Magnéli phase V9O17, (001)-plane biaxial strain: -0.75% by SevenNet-l3i5 (machine-learned potential) -> atomic volume 10.5 Å³ per atom [lab value: unstrained V9O17 (P-1): volume = 9.96 Å³/atom (diffraction)]
trigonal SnF2O3S2 [No. 152] by r²SCAN (remark: doubtful: it includes the strain energy of another functional's geometry) -> enthalpy of formation -1.23 eV/atom